When CuIrNi in #156 is calculated with PBE, the net magnetization is 0.2 μ_B/atom.

When MoReS₄ in #160 (at 1.5 GPa) is calculated with vdW-DF-cx, the electronic DOS in a window of about ±0.2 eV centered on the Fermi energy is 0.622 states/eV per atom.

When Al₂NP in #160 (-1% uniaxial strain along [1-100]) is calculated with MACE-MPA-0 (machine-learned potential), the volume is 15 Å^3/atom.

Measurements on unstrained ZrS (NaCl type, Fm-3m) find a band gap of 0 eV (a metal, no gap). When zirconium monosulfide in #129 (-2.25% biaxial strain in the (001) plane) is calculated with r2SCAN, the calculated band gap is 0.0 eV.

We ran PBE on TaNbC2 in P-6m2 (at 10 GPa) and found that its a is 3.654 Å, its cell parameter along the c axis is 4.385 Å, its density is 9.757 g cm⁻³, its average nearest-neighbor distance is 2.110 Å, its smallest first-neighbour distance of carbon is 2.110 Å and its d_max from C to its first coordination shell is 2.192 Å.

When a two-dimensional (2D) nanosheet of hafnium silicon telluride is calculated with r2SCAN, the softest optical mode frequency at q = 0 (negative if unstable) is 59.53 1/cm.

We ran PBEsol on cubic lead titanium oxide and found that its hole effective mass (harmonic mean over directions) is 0.416 m₀.

As measured, SnO2 (P42/mnm) has a band gap of 3.6 eV (n-type). We ran HSE06@PBE on anatase-type SnO2 in I41/amd (-1% uniaxial strain along [110]) and found that its calculated direct gap E_g,dir is 3.661 eV.

We ran SevenNet-0 (machine-learned potential) on BiO₆ScY₂ in #146 and found that its volume is 15 Å^3/atom.

When Al₈Co₂FePt in #123 (at 4 GPa) is calculated with PBEsol, the electronic DOS in a window of about ±0.4 eV centered on the Fermi energy is 0.574 states/eV per atom.

When a sheet of WS2 (+3% biaxial strain in its plane) is calculated with PBEsol, the vacuum work function is 5.7 eV.

When ZnMgBr2I2 in Pmm2 is calculated with PBE+D3(BJ), the enthalpy of formation is -1.2 eV/atom.

When Ge₄Si₃Sn in #38 is calculated with PBE, the volume is 24 Å^3/atom.

We ran PBE on Hf₃N₄O₆Zr₃ in #8 (+1% uniaxial strain along [010]) (remark: doubtful) and found that its electron effective mass is 0.94 m₀.

When CoRh in #166 is calculated with PW91, the electronic DOS in a window of about ±0.2 eV centered on the Fermi energy is 1.583 states/eV per atom, the ⟨v_F⟩ is 3.465 10⁵ m/s, the spin polarisation near the Fermi level is -22.97 %, the largest single-site spin moment (m_max) is 1.776 Bohr magnetons and the ΔE relative to P-3m1 is 3.72 meV atom⁻¹.

When Mn₂P₂Sb in #194 is calculated with rev-vdW-DF2, the volume is 16 Å^3/atom.

When GeSi₇ in #38 (+1% uniaxial strain along [001], other dimensions held) is calculated with WC, the calculated band gap is 0.5 eV.

We ran PBEsol on HgMg₂STe₂ in #156 and found that its hole effective mass (harmonic mean over directions) is 0.187 m₀.

We ran PBE on AsPSb₂ in #115 and found that its electronic DOS in a window of about ±0.2 eV centered on the Fermi energy is 0.406 states/eV per atom and its ⟨v_F⟩ is 7.176 10⁵ m/s.

We ran LDA on MoSSeTe₂Zr in #156 (on the lattice of WMoSeSTe2) and found that its electronic DOS in a window of about ±0.2 eV centered on the Fermi energy is 0.609 states/eV per atom.

We ran r2SCAN on Co2ZnO3 in C2/m (spins ferromagnetic) (remark: doubtful: it includes the strain energy of another functional's geometry) and found that its enthalpy of formation is -1.1 eV/atom.

When Fe₂NiPt in #47 (on the lattice of Ru2PtNi) is calculated with PBEsol, the electronic DOS in a window of about ±0.2 eV centered on the Fermi energy is 0.682 states/eV per atom, the ⟨v_F⟩ is 4.054 10⁵ m/s, the spin polarisation near the Fermi level is -49.96 % and the largest single-site spin moment (m_max) is 2.800 Bohr magnetons.

When Al₅BN₃P₃ in #8 (at 3 GPa) is calculated with PBEsol, the a is 12.39 Å, the lattice parameter b is 3.330 Å, the cell parameter along the c axis is 8.186 Å, the density is 2.879 g cm⁻³, the average nearest-neighbor distance is 1.935 Å and the smallest first-neighbour distance of aluminum is 1.832 Å.

We ran rVV10 on Mg₄N₄Zr in #215 and found that its electron effective mass is 0.39 m₀.

When BaO₄RhSr in #107 (-2.4% biaxial strain in the (001) plane) is calculated with PET-OMat-S (machine-learned potential), the energy difference ΔE with respect to the unstrained lattice is 13.45 meV atom⁻¹ and the average in-plane stress (tensile positive) is -6.493 GPa.

Experiment gives InTe (tetragonal TlSe-type, I4/mcm) a band gap of 0.4 eV (77 K, scanning tunnelling spectroscopy). We ran HSE06@PBE on indium(II) telluride in #160 and found that its calculated band gap is 0.7 eV.

When Co₆MoTa in #123 (at 5 GPa) is calculated with PBEsol, the electronic DOS in a window of about ±0.2 eV centered on the Fermi energy is 0.913 states/eV per atom.

Experiment gives WO3 (P21/c) a bulk modulus of 27 GPa. We ran BLYP on WO3 in P4/nmm and found that its bulk modulus B_0 is 134 GPa.

We ran PBE0 on Cu₂InO₄Sc in #10 and found that its calculated direct gap E_g,dir is 3.593 eV.

We ran PBE+D3 on MgO₂Zn in #166 (+1.6% biaxial strain in the (0001) plane) and found that its volume is 10 Å^3/atom.

When Sn (I41/amd) is measured, the volume is 27.06 Å³/atom (298 K, diffraction). When elemental tin in #194 is calculated with GFN1-xTB (tight binding), the volume is 34 Å^3/atom.

We ran HSE06@PBE on β-Ge3N4 in P63/m (+1.5% biaxial strain in the (0001) plane) and found that its calculated band gap is 3.2 eV.